At the LDA level, the (11-20) surface of Ga3Al2As2Sb3 (R3m) (8.5 Å film) shows an ionization potential (IP) of 4.9 eV.
At the PBEsol level, niobium diantimonide (C2/m, no. 12) shows a unit-cell parameter a of 10.23 Å, a lattice parameter b of 3.616 Å, a cell parameter along the c axis of 8.312 Å, a D_calc of 8.394 g/cm³, a nearest-neighbor distance averaged over all atoms of 2.840 Å and a lattice parameter β (conventional cell) of 120.0 degrees. In experiments on NbSb2 (C2/m), a = 10.23, b = 3.63 Å (monoclinic marcasite-type, ceramic, 300 K, powder XRD, on the paper's own axes) and the density is 8.22 g/cm³ (monoclinic).
At the PBE level, silver replacing nickel in Ni2CoRuSi8 (Cmmm, no. 65) (1 out of 4) shows a D(E) averaged from about 0.4 eV below to about 0.4 eV above EF of 0.251 states/eV per atom.
According to PBE+rVV10L, the (100) surface of La3Pb7 (Cmmm) (9.5 Å film) has a work function of 3.6 eV.